{"formula": "tetragonal ordered Mg0.4Zn0.6S", "sg": "I-4m2", "xc": "PBEsol+D3(BJ)", "formation energy [eV per atom]": -1.18}
{"formula": "tetragonal MoZrTi2O8", "sg": "P422", "case": "at a pressure of 4.5 GPa", "xc": "DFT-r2SCAN", "magnetic moment [μB per atom]": 0.17}
{"formula": "La2CuO4", "sg": "Cmce", "case": "-3% biaxial strain in the (001) plane", "xc": "DFT-r2SCAN", "longest distance from La to its first shell of neighbours [Å]": 2.662, "strain normal to the (001) plane [%]": 3.800}
{"formula": "Al2S3", "sg": "Cm", "xc": "DFT-HSE06", "volume [Å³ per atom]": 24.2}
{"formula": "rhombohedral ordered Hg2Se0.5S0.5", "sg": "R-3m", "xc": "DFT-HSE06", "remark": "doubtful: it includes the strain energy of another functional's geometry", "formation energy [eV per atom]": 0.02}
{"formula": "La6GaPb2", "sg": "Amm2", "xc": "LAK", "density of states within about 0.2 eV of the Fermi level [states/eV per atom]": 0.941}
{"formula": "ZrIr2Si", "sg": "Cmcm", "case": "-0.75% biaxial strain in the (010) plane", "xc": "DFT-r2SCAN", "lattice constant a [Å]": 3.699, "lattice constant b [Å]": 9.722, "lattice constant c [Å]": 6.862, "density [g/cm³]": 13.56, "mean distance to the nearest neighbour [Å]": 2.508, "shortest distance from Zr to its first shell of neighbours [Å]": 2.745}
{"formula": "CoC4N2H4F2", "sg": "Cmmm", "xc": "rVV10", "remark": "not the ground state; doubtful: the run may have ended in a false, metastable or unconverged electronic or spin state", "lowest optical phonon at the zone centre (negative if imaginary) [cm⁻¹]": -392.8}
{"formula": "tetragonal SrCaMo2O8", "sg": "I-4", "xc": "DFT (LDA)", "electron effective mass [electron masses]": 2.47}
{"formula": "rhombohedral PtCo2CuAl4", "sg": "R-3m", "xc": "PET-OMat-S (machine-learned potential)", "shear modulus (Hill average) [GPa]": 57.79, "Young's modulus (Hill average) [GPa]": 154.3, "elastic constant C11 [GPa]": 267.4, "elastic constant C12 [GPa]": 110.5, "elastic constant C13 [GPa]": 88.49, "elastic constant C33 [GPa]": 296.1}
{"formula": "UPb", "sg": "P4/mmm", "xc": "DFT-PBEsol", "volume [Å³ per atom]": 25.2, "measured": "UPb (I41/amd): volume 27.57 Å³/atom (diffraction)"}
{"formula": "CsCl-type TiRu", "xc": "SevenNet-l3i5 (machine-learned potential)", "volume [Å³ per atom]": 14.7, "measured": "volume 14.42 Å³/atom (diffraction)"}